First-principles data

crystal & space group & system & functional & remark & result & experiment \\
\hline
Cu2SSe & P-6m2 & - & DFT (PBEsol) & - & formation energy from the elements -0.1 eV atom⁻¹ & - \\
Y$_5$Pb$_3$ & P6$_3$/mcm & biaxial ε$_∥$ = +1%, (10$\bar{1}$0) plane & r2SCAN meta-GGA & - & V/N 30 Å³/atom & - \\
InAlSb$_2$ & I$\bar{4}$2d & biaxial ε$_∥$ = +2%, (001) plane & PET-MAD-S 1.6+D3(BJ) (machine-learned potential) & without LO-TO splitting & ω$_{max}$(Γ) 305 cm⁻¹ & - \\
1T-NbSe2 & P-3m1 & - & GFN1-xTB (tight binding) & - & V/N 17 Å³/atom & NbSe2 (P-6m2): volume = 21.56 Å³/atom (diffraction) \\
GaAlN$_2$ & R$\bar{3}$m & at 12 GPa & r2SCAN+rVV10 & doubtful & hole effective mass (harmonic mean over directions) 0.850 m_0 & - \\
hcp Ir & - & - & GFN1-xTB (tight binding) & - & V/N 15 Å³/atom & Ir (Fm-3m): volume = 14.15 Å³/atom (diffraction) \\
ScPb$_2$SbO$_6$ & P4/mmm & P4/mmm configuration, 67% heteroatomic pairs & r2SCAN meta-GGA & - & V/N 13 Å³/atom & - \\
Cs$_3$Bi & P6$_3$/mmc & - & PET-OMat-S (machine-learned potential) & - & V/N 59 Å³/atom & - \\
Al4P3As & Cm & -2.4% uniaxial strain along [010] & DFT (PBE) & - & hole effective mass (harmonic mean over directions) 0.319 m_0; E$_{strain}$ 4.860 meV per atom; stress along the uniaxial loading direction (positive for tension) -3.013 GPa & - \\
In$_4$SbAs$_3$ & P$\bar{4}$3m & biaxial ε$_∥$ = +3%, (001) plane & RPBE & - & V/N 34 Å³/atom & - \\
ScAlO3 & R3c & - & AM05 & doubtful & electron effective mass m* 2.71 m_0 & - \\
Pt & - & - & DFT (PBEsol) & - & V/N 15 Å³/atom & volume = 15.08 Å³/atom (diffraction) \\
Ti4HgPbC2 & P-6m2 & - & DFT (PBEsol) & - & a-axis lattice constant 3.136 Å; c-axis lattice parameter 13.88 Å; density ρ 8.757 g cm⁻³; avg. NN distance r$_{NN}$ 2.334 Å; min. Pb–1NN distance 3.004 Å; longest Pb–neighbour distance in the first coordination sphere 3.136 Å & - \\
TiTaCu$_2$ & Pmm2 & - & optB86b-vdW & - & V/N 15 Å³/atom & - \\
In$_5$GaTe$_6$ & - & two-dimensional structure & DFT-LDA & - & conduction band minimum below the vacuum level 4.0 eV & - \\
SbTeI & P2$_1$/c & - & GLLB-SC & - & electron effective mass m* 0.24 m_0 & - \\